First-principles data

Compound & Space group & System & Method & V/N [Å³ per atom] & expt. \\
\hline
orthorhombic Ba$_{4}$P$_{2}$O & #64 & - & hybrid DFT (HSE06) & 31.7 & - \\
trigonal MoW$_{2}$Ru$_{9}$ & #164 & - & PET-MAD-S 1.6 (machine-learned potential) & 14.1 & - \\
MgLaAuGe2 & I-4m2 & - & DFT (r2SCAN) & 21.2 & - \\
cubic ordered Mg$_{0.5}$Zn$_{0.5}$Y & #225 & - & HISS & 25.3 & - \\
tetragonal Ag$_{4}$SnSb & #123 & - & AM05 & 19.4 & - \\
Hf2Ge & I4/mcm & -0.5% uniaxial strain along [110] & PET-MAD-S 1.6 (machine-learned potential) & 19.1 & - \\
tetragonal LiYOS & #129 & - & DFT (r2SCAN) & 15.6 & - \\
monoclinic ZnY$_{4}$Se$_{7}$ & #8 & - & DFT (LDA) & 23.2 & - \\
MnFe2Co3 & P2/m & - & DFT-PBEsol & 10.1 & - \\
In5PAs4 & I-4m2 & +2.4% biaxial strain in the (001) plane & GFN1-xTB (tight binding) & 28.1 & - \\
CaIn2PbBr6 & R3 & - & SevenNet-0 (machine-learned potential) & 37.6 & - \\
hexagonal PbO & #194 & - & DFT (r2SCAN) & 17.4 & PbO (P4/nmm): volume 19.65 Å³/atom (30 K, diffraction) \\
Lu6WO12 & R-3 & - & DFT-PBEsol & 12.6 & - \\
tetragonal ZrTiCu$_{4}$In$_{2}$ & #123 & - & SCAN & 15.3 & - \\
LiTlBr2 & Cmcm & - & DFT-PBEsol & 28.6 & - \\
rock-salt HfN & #225 & - & DFT (r2SCAN) & 11.5 & volume 11.53 Å³/atom (diffraction) \\
CuPt-ordered Ga$_{0.5}$Al$_{0.5}$As & - & +1.5% equibiaxial strain in (0001) & SevenNet-0 (machine-learned potential) & 24.1 & - \\
orthorhombic TaMo$_{5}$ & #65 & - & PET-OMat-S (machine-learned potential) & 16.1 & - \\
tetragonal LaScSb & #129 & - & BEEF-vdW & 28.8 & - \\
tetragonal SnGe$_{2}$SiO$_{8}$ & #81 & - & DFT-PBEsol & 16.9 & - \\
tetragonal Cs$_{2}$NaLiSe$_{2}$ & #115 & - & DFT (r2SCAN) & 31.7 & - \\
monoclinic Sc$_{4}$SbTe$_{4}$ & #12 & ε_[001] = -3%, uniaxial & N12 & 25.7 & - \\
cubic Mn$_{3}$CrRu$_{4}$ & #229 & - & DFT-PBEsol & 12.8 & - \\
cubic Ru$_{4}$Al$_{3}$Sn & #229 & - & DFT-PBEsol & 14.0 & - \\
rhombohedral ordered Al$_{0.5}$Ga$_{0.5}$N & #160 & - & r²SCAN-L & 10.9 & - \\
tetragonal Ta$_{2}$Ru$_{6}$AlZn$_{3}$ & #107 & - & DFT-PBEsol & 14.0 & - \\
tetragonal La$_{5}$Cu & #123 & - & r²SCAN+rVV10+SOC & 31.5 & - \\
Ta2Nb2AsP3 & Cm & - & DFT (r2SCAN) & 16.2 & - \\
tetragonal Zn$_{4}$SSe$_{2}$Te & #115 & - & HISS+SOC & 23.2 & - \\
cubic LuPd$_{4}$In & #216 & - & SevenNet-0 (machine-learned potential) & 18.1 & - \\
hexagonal TiNiGe & #187 & - & DFT (r2SCAN) & 13.7 & - \\
Ba2AlNbO6 & Fm-3m & - & SCAN+rVV10 & 12.6 & - \\